Computed values

Formula; Symmetry; System; Theory; Remark; Result; observed
RuAgCo; Pmm2, orthorhombic; in the RuIrCo lattice; r²SCAN; -; net moment 0.73 μB per atom; -
Sc2Si4O11; P-1; +0.8% uniaxial strain along [100]; LDA; -; mean electron mass 1.94 electron masses; -
YHg2Ga2; I4/mmm, tetragonal; in the YZn2Ga2 lattice; r²SCAN; -; density of states within about 0.2 eV of the Fermi level 0.240 states/eV per atom; -
monoclinic Ba2BiTaO6; -; -; TASK; -; median energy of the optical transitions 8.283 eV; -
cubic perovskite PbZrO3; -; -; G0W0+BSE; doubtful: the result may have an error that comes from the set-up or the analysis; median energy of the optical transitions 5.002 eV; -
W5Mn; Cmmm; -; r²SCAN; doubtful: it includes the strain energy of another functional's geometry; energy of formation 0.12 eV per atom; -
V2O5; Pbam; on the lattice of Ta2O5; GLLB-SC; doubtful; hole mass (harmonic mean over directions) 6.705 m_e; -
CrAlF6; P4/mmm, tetragonal; up-up-down magnetic order; DD-RSH-CAM; -; net moment 0.12 μB per atom; -
Sc3CoAg2; P4/mmm, tetragonal; +0.75% equibiaxial strain in (001); LAK; -; "density of states within about 0.2 eV of the Fermi level 0.564 states/eV per atom; spin polarisation near the Fermi level 14.57 %; largest spin moment on one atom 1.468 μB"; -
C10H5FN2; P-1, triclinic; -; LDA; -; volume 10.1 Å³ per atom; volume = 11.77 Å³/atom (293 K, diffraction)
AgSb2Cl12; P-1, triclinic; -; rVV10; -; volume 26.0 Å³ per atom; -
CO2; Pbcn; -; HSE06+D3; -; calculated smallest direct gap 8.337 eV; -
Gd3Si7; Cmmm, orthorhombic; -; PBEsol; -; energy of formation -0.50 eV per atom; -
C28H12F4N4O2S2; P-1, triclinic; under 2 GPa pressure; HSE06+D3; doubtful; mean electron mass 1.57 electron masses; -
Ba2Y2O5; P4/mmm; -; HSE06; doubtful; hole mass (harmonic mean over directions) 1.252 m_e; -
rhombohedral KNbO3; R3m, rhombohedral; -4.5% equibiaxial strain in (11-20); HSE06; -; volume 12.2 Å³ per atom; unstrained KNbO3 (P4mm): volume = 12.98 Å³/atom (diffraction)